Calculated properties

When RbCl (Fm-3m) is measured, the volume is 35.63 Å³/atom (diffraction). DFT-LDA predicts that RbCl [Pm-3m] has a volume of 27.1 Å³/atom.
r²SCAN gives Al3N4Y [Cmmm] a volume of 9.9 Å³/atom.
MACE-MPA-0 (machine-learned potential) gives AsO6PbSb [P312] a volume of 14.3 Å³/atom.
In experiments on ISbSe (Pnma), the volume is 31.15 Å³/atom (diffraction). PBE+D3 gives ISbSe [Pnma] a volume of 33.6 Å³/atom.
When GaTe (C2/m) is measured, the volume is 29.94 Å³/atom (diffraction). PBE+D3(BJ) predicts that monoclinic GaTe [C2/m] has a volume of 29.5 Å³/atom.
GGA-PBE predicts that AlGaO6Sc2 [R3] has a volume of 10.5 Å³/atom.
SevenNet-0 (machine-learned potential) gives GeNi2Pt2Si3 [Pm] a volume of 14.1 Å³/atom.
GGA-PBE predicts that Br2ClSc [Pm] (remark: doubtful: it relaxed to a cell whose proportions differ from the given one's by over 8%) has a volume of 39.9 Å³/atom.
MEAM (force field) gives NiPt [C2/m] a volume of 13.0 Å³/atom.
GGA-PBEsol gives Fe2Ni2STe3Tl2 [C2] (remark: not the ground state) a volume of 21.3 Å³/atom.
PET-OMat-S (machine-learned potential) predicts that ClHf4IP2Si4 [I4mm] has a volume of 18.2 Å³/atom.
PBE+D3(BJ) predicts that Sn4AsP3 [Pm-3m] has a volume of 21.6 Å³/atom.
PET-MAD-S 1.6 (machine-learned potential) predicts that Cd5La2Mg3 [Amm2] has a volume of 25.3 Å³/atom.
In experiments on B2Y (P6/mmm), the volume is 12.12 Å³/atom (diffraction). r²SCAN predicts that AlB2-type B2Y has a volume of 12.1 Å³/atom.
Experimentally, NaO3Ta (Pnma) has a volume of 11.74 Å³/atom (diffraction). MACE-MPA-0 (machine-learned potential) gives tetragonal NaO3Ta a volume of 12.3 Å³/atom.
r²SCAN gives Fe7Nb3Ta3 [R3m] (remark: doubtful) a volume of 14.4 Å³/atom.
Experiment gives Y (P63/mmc) a volume of 33.01 Å³/atom (diffraction). GGA-PBEsol predicts that hcp Y [P63/mmc] has a volume of 31.2 Å³/atom.
GGA-PBE gives AsPSnZn [Cc] a volume of 24.6 Å³/atom.
PET-OMAD-S (machine-learned potential) gives Ca3O12SrW2Zn2 [P1] a volume of 11.8 Å³/atom.
As measured, Au (Fm-3m) has a volume of 16.96 Å³/atom (diffraction). GGA-PBE predicts that Au [Fm-3m] has a volume of 17.9 Å³/atom.
PET-OMAD-S (machine-learned potential) gives HfMoN2 [Pnnm] a volume of 10.8 Å³/atom.
GGA-PBE predicts that AlIn2GaN4 [Pm] has a volume of 13.6 Å³/atom.
MACE-MPA-0 (machine-learned potential) gives AsK2O6Ta [Fm-3m] a volume of 11.9 Å³/atom.
GGA-PBEsol gives InN2Sc [C2/m] a volume of 11.8 Å³/atom.
GGA-PBE predicts that MgN2Sn [P3m1] has a volume of 14.5 Å³/atom.
GGA-PBE gives C3HfTa2 [Immm] a volume of 11.6 Å³/atom.
PET-OMAD-S (machine-learned potential) predicts that Ag4Br3Cl [Pm-3m] has a volume of 22.2 Å³/atom.
r²SCAN predicts that Ge2HfO8Zr [P422] has a volume of 10.2 Å³/atom.
GGA-PBEsol gives Al2InN6Sc3 [Cm] a volume of 10.5 Å³/atom.
RPBE gives CoCu [P4/mmm] a volume of 11.9 Å³/atom.
DFT-LDA predicts that CoO2Sr [P3121] has a volume of 13.7 Å³/atom.
MACE-MPA-0 (machine-learned potential) gives GaIn2O6Sc [R3] a volume of 12.0 Å³/atom.